Q: What does r²SCAN give for PbSnCl4 (space group P2/m)?
A: The high-frequency dielectric constant is 4.06.

Q: What does r²SCAN give for rock-salt ScSe (space group Fm-3m)?
A: The resistivity ρ at 300 K is 66.5 uOhm cm.

Q: What does r²SCAN give for the barium lanthanum zinc oxide BaLa2ZnO5 (space group I4/mcm)?
A: The r2SCAN-calculated ε_inf is 4.46.

Task: estimate the PBEsol result for ZrRuBi (space group F-43m).
Answer: resistivity ρ at 300 K 55.2 uOhm cm

Task: estimate the mBJ result for PbPtO3 (space group Cmcm).
Answer: calculated TB-mBJ bandgap 1.03 eV

Task: estimate the r²SCAN result for NaNiSe (space group P4/nmm).
Answer: net magnetic moment μ 0.33 μ_B/atom

Task: estimate the anisotropic Eliashberg theory in r²SCAN result for the Li-Al compound Li3Al (space group I4/mmm).
Answer: anisotropic Eliashberg Tc (r2SCAN) 1.8 K

Task: estimate the r²SCAN result for the (116) surface of PrPd2Si2 (space group I4/mmm).
Answer: E_vac − EF 3.84 eV

Q: What does Pollmann-Büttner model on r²SCAN+rVV10, with the ions' screening give for the sodium lithium telluride NaLiTe (space group Pnma)?
A: The Eb (direct exciton, electronic + ionic screening) is 0.0416 eV and the direct exciton radius including ionic screening is 18.4 Å.

Q: What does r²SCAN+rVV10 give for the Li-Ti-Bi compound Li2Ti3Bi4 (space group P63/mcm) (remark: the magnetic order is undecided)?
A: The net magnetic moment μ is 0.35 μ_B/atom.

Q: What does PBEsol, at 300 K with vibrations give for magnesium scandium sulfide thiospinel?
A: The atomic volume at 300 K with phonon contributions (PBEsol) is 21.35 Å³ per atom.
In experiments on MgSc2S4 (Fd-3m), the volume is 21.43 Å³/atom (diffraction).

Task: estimate the r²SCAN+rVV10 with independent particles and HSE06's gap result for In2HfBr6 (space group P-3).
Answer: high-frequency dielectric constant ε∞ in the independent-particle approximation 4.80, Abbe number (νd) 13.0, spread of the absorption onset energy E_onset between polarisations 0.00 eV, photovoltaic efficiency limit for an absorber thickness of 500 nm 1.2 % and linear absorption coefficient at a wavelength of 589 nm 0.00 per μm

Q: What does r²SCAN+rVV10 give for ZnIn2ZrS5 (space group P3m1)?
A: The E_form is -1.06 eV atom⁻¹.

Q: What does r²SCAN+rVV10 give for BaGe2Te2F2 (space group R3m)?
A: The mass per unit volume is 5.37 g/cm3 and the cohesive energy of the solid is 4.16 eV atom⁻¹.

Q: What does r²SCAN give for Li2NiAsH (space group R3m)?
A: The E_form is -0.43 eV atom⁻¹.

Q: What does LDA give for the niobium beryllium boride NbBe2B2 (space group I4/mmm) (compare: mixture)?
A: The LDA equilibrium volume is 8.34 Å³ per atom and the LDA formation energy is -0.465 eV atom⁻¹.